Q: What does MACE-MPA-0+D3(BJ) (machine-learned potential) give for Mg3Zn4O7 (space group Imm2)?
A: The E_f is -2.11 eV atom⁻¹.

Q: What does EAM (force field) give for L12-ordered Au3Cu?
A: The lowest zone-centre optic mode frequency (negative when imaginary) is 83.38 cm-1.

Q: What does WC give for CaTiO2S (space group P3m1)?
A: The calculated E_gap is 1.30 eV.

Task: estimate the PET-OMAD-S (machine-learned potential) result for Hf2Ru5N7 (space group C2/m).
Answer: E_f -0.22 eV atom⁻¹

Q: What does LDA give for ordered CdSe0.25Te0.75 (space group C2/m)?
A: The E_f is -0.25 eV atom⁻¹.

Task: estimate the LDA result for AlGaO3 (space group R3c) ((0001) biaxial strain, ε = +1.2%).
Answer: strain component in the direction normal to (0001) -0.766 %

Q: What does optB88-vdW give for W3NbS5Se3 (space group P3m1)?
A: The E_f is -0.89 eV atom⁻¹.

Task: estimate the GW (G0W0 from PBE) result for CuAu-ordered GaAlN2 (space group P-4m2) (-1.5% biaxial strain in the (110) plane, other dimensions held).
Answer: calculated direct band gap 4.070 eV

Task: estimate the PBEsol result for ordered Ga0.4In0.6P (space group Imm2).
Answer: cell volume per atom 23.1 Å³ per atom

Q: What does PBEsol give for wurtzite gallium mononitride (space group P6_3mc) ((0001) biaxial strain, ε = +2%)?
A: The unit-cell parameter a is 3.246 Å, the c-axis lattice parameter is 5.134 Å, the volumetric mass density is 5.937 g/cm^3, the ⟨dNN⟩ is 1.958 Å, the d_min(Ga–first shell) is 1.958 Å and the largest Ga–ligand distance in the first coordination shell is 1.970 Å.
Experiment gives unstrained GaN (hexagonal, P63mc) a = 3.18, c = 5.166 Å. Experiment gives unstrained GaN (wurtzite, P63mc) a density of 6.15 g/cm³ (300 K).

Task: estimate the PBE+D3(BJ) result for In3GaTeSe3 (space group P3m1) (at 2 GPa).
Answer: (V − V0)/V0 -6.019 %

Task: estimate the PET-OMat-S (machine-learned potential) result for LiFeNbO4 (space group Imma) (uniaxial strain ∥ [100]: -1.2%).
Answer: strain energy per atom 0.482 meV/atom and uniaxial normal stress (compression negative) -1.089 GPa

Q: What does PBE+U give for SnZnO2 (space group P-4m2)?
A: The calculated E_gap is 0.00 eV.

Q: What does PBE give for paraelectric lithium metaniobate (at 4 GPa)?
A: The cell volume per atom is 10.7 Å³ per atom.
Experiment gives LiNbO3 (R-3c) at ambient pressure a volume of 10.29 Å³/atom (diffraction).

Task: estimate the PBEsol result for MoCoNiSi3 (space group R3m).
Answer: electronic density of states near the Fermi level (within about 0.2 eV) 0.647 states/eV per atom

Task: estimate the PBE result for CdSnSiGeO7 (space group P1) (+2% equibiaxial strain in (001), other strain components zero).
Answer: ⟨dNN⟩ 1.794 Å, d_min(O–first shell) 1.638 Å and largest O–ligand distance in the first coordination shell 1.796 Å

Q: What does WC give for Ta2W3VC6 (space group Cm)?
A: The electronic density of states near the Fermi level (within about 0.4 eV) is 0.531 states/eV per atom.

Q: What does WC give for a sheet of GaS?
A: The lowest zone-centre optic mode frequency (negative when imaginary) is 67.14 cm-1.

Q: What does rSCAN give for SrAl2Se4 (space group Cccm) (remark: doubtful)?
A: The orientationally averaged effective hole mass (harmonic average) is 0.728 m_e.

Q: What does WC give for rutile-type ruthenia (at 9 GPa) (remark: without LO-TO splitting)?
A: The ω_max(Γ) is 769 cm-1.
Experiment gives RuO2 (rutile, P42/mnm) at ambient pressure a highest zone-centre phonon of 715 cm⁻¹ (B2g, highest of Raman-active modes only, Raman scattering).

Q: What does r2SCAN give for ordered HgS0.25Se0.75 (space group P3m1) (remark: doubtful)?
A: The c-axis lattice parameter is 14.19 Å.

Q: What does MACE-MPA-0 (machine-learned potential) give for Y2TaNbO8 (space group P2)?
A: The lowest zone-centre optic mode frequency (negative when imaginary) is 116.2 cm-1.

Q: What does r2SCAN give for CsGeBrI2 (space group P4/mmm)?
A: The cell volume per atom is 39.5 Å³ per atom.

Task: estimate the GFN1-xTB (tight binding) result for an atomically thin sheet of MoSSe (+1% equibiaxial in-plane strain).
Answer: orientationally averaged effective hole mass (harmonic average) 1.336 m_e, strain energy per atom 1.968 meV/atom and mean in-plane 2D stress (positive = tensile) 0.970 N/m

Task: estimate the PW91 result for Ta3TiC4 (space group Pmmm) (uniaxial strain ∥ [010]: +3%) (remark: doubtful: the k-mesh, or the interpolation on it, may be too coarse).
Answer: electronic density of states near the Fermi level (within about 0.2 eV) 0.340 states/eV per atom

Q: What does PBEsol give for Al2B4N3P3 (space group Cm)?
A: The E_f is -0.52 eV atom⁻¹.

Task: estimate the PBE+D3(BJ) result for AgCl (space group P63mc).
Answer: cell volume per atom 26.6 Å³ per atom
In the lab, AgCl (Fm-3m) shows a volume of 21.33 Å³/atom (diffraction).

Q: What does rev-vdW-DF2 give for ordered InCl0.5I0.5 (space group Amm2) (uniaxial strain ∥ [010]: -0.75%)?
A: The cell volume per atom is 33.7 Å³ per atom.

Q: What does GFN1-xTB (tight binding) give for CoNiSi4 (space group P4/mmm) ((001) biaxial strain, ε = +2%) (remark: without LO-TO splitting)?
A: The ω_max(Γ) is 340 cm-1.

Task: estimate the SevenNet-l3i5 (machine-learned potential) result for CsYSn2O6 (space group I-42m).
Answer: cell volume per atom 14.1 Å³ per atom

Q: What does r2SCAN+rVV10 give for Ag2In2SeTe3 (space group Amm2) (remark: doubtful: it includes the strain energy of another functional's geometry)?
A: The E_f is -0.29 eV atom⁻¹.

Task: estimate the WC result for ordered Si0.5Sn0.5 (space group Pm-3m).
Answer: cell volume per atom 20.7 Å³ per atom